Simulation summary

Q: What does PBE+U give for PrMnGeO5 (P-1)?
A: The volume per atom is 13 A^3/atom.

Q: What does PBE give for monoclinic Ti3HfO8 (Pm)?
A: The volume per atom is 18 A^3/atom.

Q: What does LDA give for CsCl-type AgGd?
A: The volume per atom is 23 A^3/atom.
Measurements on AgGd (Pm-3m) find a volume of 24.11 Å³/atom (diffraction).

Q: What does LDA give for tetragonal Pb3SnS4 (P4/mmm)?
A: The volume per atom is 24 A^3/atom.

Task: estimate the MACE-MPA-0 (machine-learned potential) result for monoclinic TiHf2NbO8 (P2) (under uniaxial strain of -0.75% in the [010] direction).
Answer: volume per atom 13 A^3/atom

Task: estimate the MS2 result for BN (F-43m) (at 3 GPa).
Answer: volume per atom 6 A^3/atom
Measurements on BN (F-43m) at ambient pressure find a volume of 5.91 Å³/atom (diffraction).

Q: What does PBE+D3(BJ) give for trigonal In3P2As (P3m1)?
A: The volume per atom is 27 A^3/atom.

Task: estimate the PBE result for Ta9Co2S6 (P-62m) (-1.5% biaxial strain in the (0001) plane).
Answer: volume per atom 18 A^3/atom

Task: estimate the bond-order (force field) result for Cd3SeTe2 (I-4m2).
Answer: volume per atom 32 A^3/atom

Task: estimate the PBEsol result for cubic Ta6GeSi (Pm-3).
Answer: volume per atom 17 A^3/atom

Task: estimate the optB88-vdW result for SrPbNb2O6 (P4/mmm) (+1% biaxial strain in the (001) plane).
Answer: volume per atom 14 A^3/atom

Q: What does PBEsol give for cubic Ga4As3P (P-43m)?
A: The volume per atom is 22 A^3/atom.

Q: What does LDA give for KI (Fm-3m)?
A: The volume per atom is 39 A^3/atom.
Measurements on it find a volume of 43.78 Å³/atom (diffraction).

Q: What does PBE give for tetragonal CoCuAl2 (P4mm)?
A: The volume per atom is 13 A^3/atom.

Task: estimate the SevenNet-0 (machine-learned potential) result for tetragonal Nb3Si (I-4) ((001) in-plane biaxial strain of -1.5%).
Answer: volume per atom 17 A^3/atom
Measurements on unstrained Nb3Si (Pm-3m) find a volume of 18.79 Å³/atom (diffraction).

Q: What does PBE+D3(BJ) give for WMoSe2Te2 (P3m1)?
A: The volume per atom is 22 A^3/atom.